Simulation summary

Zn2In2S5 [R3m, rhombohedral] | HSEsol | a: 3.856 Å | c lattice constant: 45.089 Å; vs experimental value: a = 3.85, c = 46.27 Å (IIIa, 300 K)
Cr3B4 [Immm, orthorhombic] | HSEsol | a: 2.906 Å | b: 3.091 Å | c lattice constant: 12.850 Å; vs experimental value: a = 2.952, b = 2.986, c = 13.02 Å (diffraction, on the paper's own axes)
orthorhombic lanthanum gallate [Pnma, orthorhombic] | DFT-PBEsol | a: 5.497 Å | b: 7.766 Å | c lattice constant: 5.501 Å; vs experimental value: a = 3.89 Å (perovskite, on the paper's own axes)
PrLuSe3 [Cmcm, orthorhombic] | optB88-vdW | a: 4.043 Å | b: 13.108 Å | c lattice constant: 9.983 Å; vs experimental value: a = 4.005, b = 12.996, c = 9.865 Å (single crystal, 193 K, single-crystal X-ray diffraction, on the paper's own axes)
rock-salt CaTe [Fm-3m] | DFT-r2SCAN | a: 6.385 Å; vs experimental value: a = 6.358 Å (cubic)
silver aluminum telluride [I-42d, tetragonal] | DFT-PBEsol | a: 6.290 Å | c lattice constant: 12.104 Å; vs experimental value: a = 6.309, c = 11.85 Å (chalcopyrite, 298 K)
orthorhombic strontium plumbate [Pnma, orthorhombic] | HSE06+D3 | a: 5.928 Å | b: 8.245 Å | c lattice constant: 5.796 Å; vs experimental value: a = 5.951 Å (powder X-ray diffraction, on the paper's own axes)
defect chalcopyrite zinc thiogallate | DFT-r2SCAN | a: 5.312 Å | c lattice constant: 10.397 Å; vs experimental value: a = 5.274, c = 10.44 Å (thiogallate)
ilmenite-type nickel titanate | optB88-vdW | a: 5.047 Å | c lattice constant: 13.755 Å; vs experimental value: a = 5.028, c = 13.812 Å (powder, X-ray diffraction)
K2AgIn3Se6 [C2/c, monoclinic] | HSE06+D3 | a: 11.524 Å | b: 11.522 Å | c lattice constant: 21.058 Å | interaxial angle β: 98.09 degrees
diaoyudaoite (sodium beta-alumina) | r2SCAN+rVV10 | a: 5.587 Å | c lattice constant: 22.535 Å; vs experimental value: a = 5.594, c = 22.53 Å (β alumina, nonstoichiometric, 29% excess soda)
holmium diboride [P6/mmm, hexagonal] | DFT-r2SCAN | a: 3.281 Å; vs experimental value: a = 3.281, c = 3.813 Å (AlB2 type, polycrystal, X-ray diffraction)
BaHgS2 [Pmc21, orthorhombic] | SCAN | a: 4.238 Å | b: 14.464 Å | c lattice constant: 7.381 Å; vs experimental value: a = 4.217, b = 14.409, c = 7.335 Å (296 K, diffraction, on the paper's own axes)
HgSb4S8 [C2/c, monoclinic] | B3LYP (remark: it relaxed far from the starting structure) | a: 24.387 Å | b: 4.719 Å | c lattice constant: 30.803 Å | interaxial angle β: 102.65 degrees
cesium tetrachlorocuprate [Pnma, orthorhombic] | SCAN | a: 9.773 Å | b: 7.571 Å | c lattice constant: 12.321 Å; vs experimental value: a = 9.719, b = 7.658, c = 12.358 Å (diffraction, on the paper's own axes)
cubic strontium titanate [Pm-3m, cubic] | MS2 | a: 3.905 Å; vs experimental value: a = 3.9 Å (cubic)
C15 ErPt2 | revPBE | a: 7.696 Å; vs experimental value: a = 7.575 Å (diffraction)
CrB-type PrNi | MS2 | a: 3.802 Å | b: 10.538 Å | c lattice constant: 4.258 Å; vs experimental value: a = 3.831, b = 10.543, c = 4.369 Å (diffraction, on the paper's own axes)
NaSc(SeO3)2 [Pnma] | rVV10 | a: 12.758 Å | b: 5.574 Å | c lattice constant: 8.218 Å; vs experimental value: a = 12.807, b = 5.465, c = 8.141 Å (298 K, diffraction, on the paper's own axes)
Tl4Ta2S11 [P-1, triclinic] | revPBE (remark: it relaxed far from the starting structure) | a: 8.911 Å | b: 9.855 Å | c lattice constant: 13.828 Å | unit-cell parameter α: 73.78 degrees | interaxial angle β: 87.97 degrees | lattice angle γ: 83.63 degrees
wurtzite BeO [P63mc] | revPBE | a: 2.729 Å | c lattice constant: 4.431 Å; vs experimental value: a = 2.698, c = 4.38 Å (wurtzite, 298 K)
siderite (iron carbonate) | DFT-PBEsol | a: 4.658 Å | c lattice constant: 15.009 Å; vs experimental value: a = 4.689, c = 15.373 Å (siderite, calcite type)
BaPd(IO3)4 [P1, triclinic] | r2SCAN+D4 | a: 5.732 Å | b: 7.304 Å | c lattice constant: 8.046 Å | unit-cell parameter α: 105.48 degrees | interaxial angle β: 93.86 degrees | lattice angle γ: 112.56 degrees
cesium antimony bromide [P-3m1, trigonal] | revPBE | a: 8.471 Å | c lattice constant: 10.325 Å; vs experimental value: a = 7.93, c = 9.716 Å